DFT results

Q: What does PBEsol give for NbMoN2 (P-6m2)?
A: The incompressibility is 355 GPa.

Task: estimate the LDA result for a 2D sheet of Sn2GeTe5Se.
Answer: work function φ 5.3 eV

Task: estimate the PBEsol result for hexagonal barium platinum antimonide (BaPtSb) (P-6m2).
Answer: DOS near EF (about ±0.4 eV) 0.640 states/eV per atom

Task: estimate the r2SCAN result for the (010) surface of CoNiGeSi (Pmn21) (5.3 Å film).
Answer: DOS near EF (about ±0.2 eV) 0.842 states/eV per atom

Q: What does PET-OMAD-S (machine-learned potential) give for a neutral B interstitial in CsCl-type RuSi (Pm-3m) (32-atom cell, Ru-rich)?
A: The formation energy is 2.9 eV.

Q: What does r2SCAN give for the (11-20) surface of NaSnP (P63mc) (5.9 Å film)?
A: The surface formation energy is 0.6 J/m².

Task: estimate the PBEsol result for a (100) slab of tetragonal sodium cadmium tin telluride (Na2CdSnTe4) (I-42m) (film thickness 8.2 Å).
Answer: average nearest-neighbor distance ⟨dNN⟩ 2.902 Å, film thickness t from the outermost nuclear positions 7.290 Å and shortest interatomic distance 2.754 Å

Task: estimate the PBE result for a (11-20) slab of hexagonal hafnium molybdenum nitride (HfMoN2) (P-6m2) (film thickness 5.9 Å).
Answer: DOS near EF (about ±0.2 eV) 0.631 states/eV per atom

Q: What does HSEsol give for the hexagonal cadmium sulfide (11-20) surface (P63/mmc) (film thickness 7.6 Å)?
A: The ionisation energy is 6.9 eV.
When CdS (P63mc) is measured, the ionisation energy is 7.26 eV (photoemission).

Q: What does LAK give for a neutral B vacancy (next to 1 As and 3 Sb) in B2SbAs (R3m) (32-atom cell, from the pure elements) (remark: doubtful: it includes the strain energy of another functional's geometry)?
A: The formation energy is 1.0 eV.

Q: What does PET-OMat-S (machine-learned potential) give for a neutral N vacancy (site 5 of 6) in W2MoN3 (P3m1) (48-atom cell, from the pure elements)?
A: The formation energy is 1.6 eV.

Task: estimate the PBE result for tetragonal cadmium zinc oxide (CdZnO2) (P4/mmm).
Answer: DOS near EF (about ±0.4 eV) 0.039 states/eV per atom

Q: What does LDA give for C substituting for N (site 1 of 2) in β-Sn3N4 (P63/m) (12.5% C) (remark: doubtful)?
A: The total magnetic moment per cell is 0.140 Bohr magnetons and the maximum atom-resolved spin moment is 0.123 Bohr magnetons.

Q: What does PBE give for the (001) surface of HfPdSi (Pnma) (15.2 Å film)?
A: The surface formation energy is 2.3 J/m².

Task: estimate the RPBE result for the trigonal Ag-Cu-Al compound AgCuAl (11-20) surface (P3m1) (film thickness 4.2 Å).
Answer: work function φ 4.3 eV

Q: What does PBEsol give for triclinic SnGeSi2O8 (P-1)?
A: The polycrystalline P-wave velocity is 8.854 km/s, the polycrystalline transverse sound velocity is 5.112 km/s and the Debye temperature from elastic constants is 805.5 K.